Simulation summary

TM predicts that trigonal GeSnS₃Te (P3m1) ((0001) in-plane biaxial strain of -1.5%, no out-of-plane cell relaxation) has a N(E) within ~0.2 eV of E_F of 0.321 states/eV per atom.

HSE06 gives hexagonal ZrSe₂ (P6₃mc) (using the TiSe₂ cell parameters) a computed band gap of 0.00 eV. In experiments on unstrained ZrSe2 (P-3m1), the band gap is 1.18 eV.

PBEsol predicts that NiAuAl2 (R3m) has a bulk elastic modulus of 128 GPa.

MACE-MPA-0 (machine-learned potential) predicts that Cs2K3ClI4 (Immm) has a ΔH_f of -1.71 eV/atom.

HISS+SOC gives cubic CuNiTe (F-43m) (biaxial ε_∥ = -2%, (001) plane) a computed band gap of 0.00 eV.

TPSSh predicts that La2Al2TeSe3 (Pm) (on the lattice of La2Ga2TeSe3) has a computed band gap of 0.58 eV.

PBEsol predicts that rhombohedral SnZnO₃ (R32) has a lowest ω_opt(Γ) (< 0 if imaginary) of 95.10 cm-1.

HSE06 gives cubic LuSeCl (F-43m) an absorption edge at α = 10 μm⁻¹ of 4.305 eV, a reflectance R at λ = 589 nm of 16.27 %, a 589 nm refractive index of 2.352, an imaginary refractive index (589 nm) of 0.000, a 193 nm refractive index of 2.468 and an imaginary refractive index (193 nm) of 2.146.

AM05 gives orthorhombic Hf₄CN₃ (Cmmm) a N(E) within ~0.2 eV of E_F of 0.264 states/eV per atom.

r²SCAN+D3(BJ) gives BiSbTe2S (P2/m) a Bi–neighbour distance averaged over the 6 closest atoms of 2.997 Å and a Sb–neighbour distance averaged over the 6 closest atoms of 2.962 Å.

MACE-MPA-0 (machine-learned potential) predicts that monoclinic GaInAs₂ (Cm) (biaxial ε_∥ = -0.75%, (001) plane) has a total energy per atom referenced to zero strain of 0.817 meV atom⁻¹ and a mean biaxial stress (tension positive) of -0.654 GPa.

HSE06 gives trigonal Sn₂As₂STe₄ (P-3m1) (using the Sn₂Sb₂STe₄ cell parameters) a computed band gap of 0.51 eV.